Simulation summary

Experiment gives BaSi2 (orthorhombic, Pnma) a highest zone-centre phonon of 486 cm⁻¹ (film, Raman microscopy). Calculations on cubic barium disilicide (+1% uniaxial strain along [001]) with HSE06 hybrid DFT (remark: without LO-TO splitting) yield an ω_max(Γ) of 365 cm^-1.

With r2SCAN meta-GGA, we obtain for Mo3WO12 (space group Cm) (-1.2% biaxial strain in the (001) plane) (remark: without LO-TO splitting) an ω_max(Γ) of 1042 cm^-1.

Calculations on Ni5SiAs (space group P4/mmm) (+1% uniaxial strain along [001], other dimensions held) with HSE06 hybrid DFT (remark: without LO-TO splitting) yield an ω_max(Γ) of 319 cm^-1.

Calculations on Cd2ZnSeTe2 (space group I-4m2, no. 119) (+3.6% shear strain between [001] and [100]) with r2SCAN meta-GGA (remark: without LO-TO splitting) yield an ω_max(Γ) of 185 cm^-1.

With EAM (force field), we obtain for ordered Ti2Mo0.5W0.5Al3 (space group C2/m, no. 12) (+1.6% uniaxial strain along [010], other dimensions held) (remark: without LO-TO splitting) an ω_max(Γ) of 285 cm^-1.

Calculations on Pb3GeSe4 (space group R-3m, no. 166) with GFN1-xTB (tight binding) (remark: without LO-TO splitting) yield an ω_max(Γ) of 191 cm^-1.

With HSE06 hybrid DFT, we obtain for MgZrNi4 (space group F-43m, no. 216) (remark: without LO-TO splitting) an ω_max(Γ) of 355 cm^-1.

Calculations on ruthenium diboride (RuB2) (space group Pmmn, no. 59) with PET-OMat-S (machine-learned potential) (remark: without LO-TO splitting) yield an ω_max(Γ) of 801 cm^-1.

Calculations on ordered HfGeSe0.5S0.5 (space group P4mm, no. 99) with N12 (remark: without LO-TO splitting) yield an ω_max(Γ) of 263 cm^-1.

Calculations on In6P4SbAs (space group Cm, no. 8) (+3% biaxial strain in the (010) plane) with GGA-PBEsol (remark: without LO-TO splitting) yield an ω_max(Γ) of 299 cm^-1.

Calculations on LaPdSi (space group I41md, no. 109) with GGA-PBEsol (remark: without LO-TO splitting) yield an ω_max(Γ) of 324 cm^-1.

Calculations on ordered HgSe0.8Te0.2 (space group R3m, no. 160) (+2.4% uniaxial strain along [0001], other dimensions held) with GGA-PBEsol (remark: without LO-TO splitting) yield an ω_max(Γ) of 166 cm^-1.

With r2SCAN meta-GGA, we obtain for Ba4Li3AgAs4 (space group Imm2) (remark: without LO-TO splitting) an ω_max(Γ) of 355 cm^-1.

With MACE-MPA-0 (machine-learned potential), we obtain for WMoRhCu (space group Pmmm, no. 47) (remark: without LO-TO splitting) an ω_max(Γ) of 219 cm^-1.

Calculations on AgInGa4S4Se4 (space group P-42m, no. 111) (+2.25% shear strain between [110] and [001]) with HSE06 hybrid DFT (remark: without LO-TO splitting) yield an ω_max(Γ) of 356 cm^-1.

With r2SCAN meta-GGA, we obtain for cesium hexafluoroiodate(V) (CsIF6) (space group R-3, no. 148) (remark: without LO-TO splitting) an ω_max(Γ) of 565 cm^-1.